Simulation summary

HgAg₂Se₂ (space group C2/m, monoclinic), neutral native Hg interstitial (Hgᵢ), 35-atom supercell by HSE06 => calculated widest gap in the density of states around EF 0.789 eV, calculated energy separation between the highest filled and lowest empty states 0.789 eV
CaCuSb (space group P63/mmc) by PBEsol => volume 22.5 Å³ per atom [measured: volume 23.29 Å³/atom (diffraction)]
Pd₄Te (001) (space group P-42₁c, tetragonal), film 8.6 angstroms in thickness by rVV10 => E_vac − EF 4.92 eV
InSc₄GeC₂ (11-20) (space group P-6m2, hexagonal), film 8.2 angstroms in thickness by HSE06 (remark: doubtful) => density of states within about 0.2 eV of the Fermi energy 0.293 states/eV per atom
Pd₄ScLa₂Si₃ (space group P-4m2, tetragonal), neutral vacancy on the Pd sublattice (V_Pd) (site 3 of 3), 30-atom supercell by r2SCAN => density of states within about 0.4 eV of the Fermi energy 0.638 states/eV per atom
Al₂GaCuRh₂Hf₃ (010) (space group Amm2, orthorhombic), film 18.5 angstroms in thickness by BEEF-vdW (remark: doubtful: it includes the strain energy of another functional's geometry) => surface energy γ 2.21 J m⁻²
Mg3Pd2Ag3 (space group P-62m), (10-10) surface, 12.6 Å film by HSE06 => E_vac − EF 3.89 eV
AlInLa (space group P31m, trigonal), Sn incorporated on the In sublattice (Sn_In), 1 out of 9 by r2SCAN => length of lattice vector a 7.746 Å, c-axis length 4.562 Å, average distance from the impurity site to the 4 nearest atoms 3.013 Å, change in cell volume per atom -0.003 %